First-principles data

| compound | space group | case | measured | functional | remark | result |
|---|---|---|---|---|---|---|
| RhAg3Cu4 | I4/mmm | - | - | LDA | - | density of states within about 0.2 eV of the Fermi energy 0.325 states/eV per atom |
| LaLuAl2O6 | P-3m1 | - | - | HSE06 | - | volume per atom 12.4 Å3/atom |
| MgNi5Sn | P4/mmm | - | - | PBEsol | - | elastic stiffness c33 220.9 GPa; elastic stiffness c44 73.99 GPa; νH 0.364 |
| TaMnSe5 | P21/m | spins alternating (010) planes | - | r2SCAN+rVV10 | - | density of states within about 0.4 eV of the Fermi energy 0.265 states/eV per atom; maximum local spin moment 3.729 Bohr magnetons; total energy relative to the ferromagnetically initialized calculation 11.38 meV per Mn atom |
| CuSnSb2 | I-42d | -1.5% biaxial strain in the (001) plane | - | r2SCAN | - | volume per atom 29.3 Å3/atom |
| CoCu2Al4 | R-3m | - | - | EAM (force field) | doubtful: it relaxed to a cell whose proportions differ from the given one's by over 8% | K0 96 GPa |
| Li4Si2S5O | Cm | - | - | PBEsol | doubtful | electron effective mass m* 0.64 m_e |
| C6H10S2 | P21/c | - | - | PET-OMAD-S+D3(BJ) (machine-learned potential) | - | volume per atom 9.7 Å3/atom |
| BaLa2Pt | R-3m | - | - | HSE06 | - | elastic stiffness c13 6.17 GPa; elastic stiffness c33 20.21 GPa; elastic stiffness c44 3.75 GPa; νH 0.340; longitudinal wave velocity of the polycrystalline aggregate 2.008 km/s; polycrystalline shear wave velocity 0.990 km/s |
| BaSrCuAsO | P-1 | - | - | r2SCAN+D4 | doubtful: a label or description may not fit the structure that was computed | total energy minus that of the Pm configuration in which 57% of pairs are unlike 5.155 meV per atom |
| rhombohedral KNbO3 | - | -4.5% biaxial strain in the (11-20) plane | unstrained KNbO3 (P4mm): volume = 12.98 Å³/atom (diffraction) | HSE06 | - | volume per atom 12.2 Å3/atom |
| HfFe2 | Fd-3m | - | saturation moment per atom = 0.973 μB (MgCu2 type) | r2SCAN-L | - | net spin moment 1.12 μ_B/atom |
| TaNiGa | P-62m | - | - | r2SCAN | - | ρ 12.18 g/cm³; average nearest-neighbour interatomic distance 2.465 Å; lattice parameter a 6.292 Å; cell parameter along the c axis 3.692 Å; mean distance d_avg of the 11 nearest atoms from the Ta site 2.771 Å |
| FePdSb | P4/nmm | spins parallel | - | PBEsol | - | volume per atom 16.3 Å3/atom |
| C3H12GaN | R3m | at 6 GPa | - | HSE06+D3 | without LO-TO splitting | ω_max(Γ) 3177 cm-1 |
| HfNb3O8 | R-3m | +2% biaxial strain in the (0001) plane | - | PET-OMAD-S (machine-learned potential) | - | energy relative to the unstrained structure 7.750 meV per atom; avg. in-plane stress (+ = tension) 5.838 GPa |
| gamma-Ge3N4 | - | -2.4% biaxial strain in the (110) plane, other dimensions held | - | HSE06 | - | computed minimum direct band gap 3.568 eV; median optical transition energy 10.35 eV; energy relative to the unstrained structure 25.32 meV per atom; avg. in-plane stress (+ = tension) -17.89 GPa |
| Hg3Zn2Se5 | Cm | - | - | Stillinger-Weber (force field) | - | K0 57 GPa |
| C6H12N2PdS4 | P-1 | at 3 GPa | - | HSE06+D3 | - | computed energy gap 3.25 eV |
| PdCo2PtGe2 | P3m1 | - | - | PET-OMat-S (machine-learned potential) | - | GH 35.40 GPa; aggregate Young's modulus Y (VRH) 97.65 GPa; elastic stiffness c11 240.6 GPa; elastic stiffness c12 163.8 GPa; elastic stiffness c13 116.8 GPa; elastic stiffness c33 115.3 GPa |
| TaNb2W4Cr | R-3m | - | - | r2SCAN | - | E_form 0.04 eV per atom |
| MgGaAlSe2STe | P1 | - | - | PBEsol | - | volume per atom 25.8 Å3/atom |
| KNaAl2Ge2 | P4mm | at 8 GPa | - | PET-OMAD-S (machine-learned potential) | without LO-TO splitting | ω_max(Γ) 361 cm-1 |
| PbZrO3 | Amm2 | +1.5% uniaxial strain along [001] | - | AK13 | - | electron effective mass m* 0.47 m_e |